First-principles data

[DD-RSH-CAM] C12H4F4Cl2Se2 [P-1]: computed smallest direct gap = 4.081 eV
[DFT-PBEsol] silicon carbide [Cm]: volume = 11.2 Å³ per atom [lab value: SiC (R3m): volume = 10.33 Å³/atom (diffraction)]
[DFT-r2SCAN] F1 Lu1 S1 [R-3m], +3.38% [0001]/[11-20] shear strain: hole mass (harmonic mean over directions) = 0.552 m_e, energy relative to the unstrained cell = 1.993 meV/atom, shear stress = 1.032 GPa
[PET-OMat-S (machine-learned potential)] Si1 Ti2 [I4/mcm], at the lattice parameters of Ti2Ge: elastic constant C44 = 103.6 GPa, Poisson's ratio (Hill average) = 0.209, longitudinal speed of sound in a polycrystal = 7.290 km/s, transverse speed of sound in a polycrystal = 4.420 km/s, elastic Debye temperature = 572.4 K
[DFT-r2SCAN] UCoP2 [P4/nmm], +1% uniaxial strain along [001] (remark: doubtful): volume = 16.2 Å³ per atom
[DFT-PBEsol] Ba1 Zn2 [C2/c]: lattice constant a = 9.298 Å, lattice constant b = 7.475 Å, lattice constant c = 4.915 Å, density = 6.074 g/cm³, mean distance to the nearest neighbour = 2.876 Å, β of the conventional cell = 120.9 °
[BEEF-vdW] Al6 Sc1 Y2 Zn6 [Fmmm], uniaxial [001] strain of +1.2%: density of states within about 0.4 eV of the Fermi level = 0.293 states/eV per atom
[DFT-PBEsol] ScAuLiAl [F-43m]: bulk modulus = 99 GPa
[DFT-HSE06] Ge1 Li1 Nb1 Ru1 [F-43m]: computed band gap = 1.00 eV
[rVV10] S4 Se4 Ti1 W3 [P3m1]: density of states within about 0.4 eV of the Fermi level = 0.160 states/eV per atom
[DFT-PBEsol] beta-CuCNS [P63mc], uniaxial [11-20] strain of -1.5%: hole mass (harmonic mean over directions) = 0.762 m_e, energy relative to the unstrained cell = 0.487 meV/atom, uniaxial stress, positive in tension = -0.564 GPa
[DFT-PBEsol] MnGe [P213], spins tetrahedral: volume = 12.5 Å³ per atom
[PET-OMat-S (machine-learned potential)] NbCo3 [I4/mmm]: volume = 12.3 Å³ per atom
[r²SCAN+D3(BJ)] 6R-tantalum diselenide [R3m]: density of states within about 0.2 eV of the Fermi level = 0.602 states/eV per atom
[SCAN] C5H9NO3S [P1] (remark: doubtful: it includes the strain energy of another functional's geometry): formation energy = -0.50 eV per atom
[PET-OMat-S (machine-learned potential)] Cu1 Nb1 [Pm-3m]: volume = 15.3 Å³ per atom
[r²SCAN+D4] potassium uranate [Cmmm]: mean electronic relative permittivity = 2.785, long-wavelength refractive index (mean over directions) = 1.669
[DFT (LDA)] ordered KTe0.75Se0.25 [Pm]: computed smallest direct gap = 0.690 eV
[rev-vdW-DF2] O11 Sc2 Si4 [P-1], at p = 1.5 GPa (remark: doubtful): hole mass (harmonic mean over directions) = 6.025 m_e
[DFT-r2SCAN] Zr2NiS4 [Cm], -3% uniaxial strain along [010]: volume = 19.0 Å³ per atom
[DFT-r2SCAN] ordered In0.5Ga0.5P0.5Sb0.5 [P2221] (remark: doubtful: the gap is so narrow that the bands may be crossed or inverted): computed band gap = 0.12 eV
[DFT (LDA)] C4H10F4SnS2 [P21/c]: formation energy = -0.84 eV per atom
[DFT-PBEsol] Mo4 Si3 W1 [I4/mcm], +2.25% [100]/[001] shear strain: reflectance at 589 nm = 49.35 %, refractive index at 589 nm = 3.623, refractive index at 193 nm = 2.334, extinction coefficient at 193 nm = 2.103
[DFT-PBEsol] Mg3 Se1 Te2 [I-4m2]: lowest optical phonon at the zone centre (negative if imaginary) = 45.64 cm⁻¹, mean electronic relative permittivity = 5.385, long-wavelength refractive index (mean over directions) = 2.321, birefringence (extraordinary less ordinary index) = 0.008
[PET-OMat-S (machine-learned potential)] KScIn2Br6 [R3]: volume = 37.8 Å³ per atom
[DFT-HSE06] Ge1 La1 Mn1 [P4/nmm], uniaxial [001] strain of +1%: computed band gap = 0.00 eV
[OFR2] Fe4 Ni1 [I4/m]: spin polarisation near the Fermi level = -52.79 %, largest spin moment on one atom = 2.571 μB
[DFT-r2SCAN] Co1 Mn1 Y1 [Pmma]: density of states within about 0.2 eV of the Fermi level = 0.950 states/eV per atom, shear modulus (Hill average) = 46.59 GPa, Young's modulus (Hill average) = 124.5 GPa, Poisson's ratio (Hill average) = 0.336, longitudinal speed of sound in a polycrystal = 5.393 km/s, transverse speed of sound in a polycrystal = 2.682 km/s
[DFT-r2SCAN] Mo1 Nb1 W5 [Cm], biaxially strained by -3% in the (001) plane: density of states within about 0.2 eV of the Fermi level = 0.388 states/eV per atom, energy relative to the unstrained cell = 43.79 meV/atom, mean in-plane stress, positive in tension = -14.62 GPa
[DFT-PBEsol] ordered Co2AlSi1.5Ge0.5 [Cm], at p = 10 GPa: density of states within about 0.2 eV of the Fermi level = 0.281 states/eV per atom
[r²SCAN+D3(BJ)] Pt2 S2 Se4 Zr1 [Cm] (remark: doubtful): hole mass (harmonic mean over directions) = 0.937 m_e
[PET-MAD-S 1.6+D3(BJ) (machine-learned potential)] B4 Sb5 Sc1 [I-4]: shear modulus (Hill average) = 22.39 GPa, Young's modulus (Hill average) = 61.18 GPa, elastic constant C11 = 85.64 GPa, elastic constant C12 = 66.52 GPa, elastic constant C13 = 65.14 GPa, elastic constant C33 = 136.9 GPa